Computed values

Crystal & Space group & System & expt. & Functional & Result \\
\hline
NiSi & - & (001) film, about 11 Å thick & - & PBE & lattice parameter a 3.351 Å; lattice constant b 5.190 Å; mean nearest-neighbour distance 2.285 Å; vertical distance between the top and bottom atoms 9.900 Å \\
ilmenite SnCdO₃ & - & - & a = 5.453, c = 14.96 Å; SnCdO3 (perovskite type, Pnma): density = 7.615 g/cm³ (X-ray cell volume) & PBEsol & lattice parameter a 5.493 Å; lattice parameter c 14.99 Å; mass per unit volume 7.098 g/cc; mean nearest-neighbour distance 2.095 Å; mean interatomic distance between tin and its 6 nearest neighbouring atoms 2.092 Å \\
AlRu₂Mo & Fm3̄m & gallium substitutional on aluminum, 1 in 8 & - & r2SCAN & lattice parameter a 6.085 Å; average distance from the impurity site to the 8 nearest atoms 2.640 Å; atomic volume change ΔΩ/Ω0 0.082 % \\
Al & I4/mmm & silicon on a lattice site, 1 in 36 & - & r2SCAN & lattice parameter a 2.823 Å; lattice parameter c 3.978 Å; average distance from the impurity site to the 12 nearest atoms 2.803 Å; atomic volume change ΔΩ/Ω0 -0.396 % \\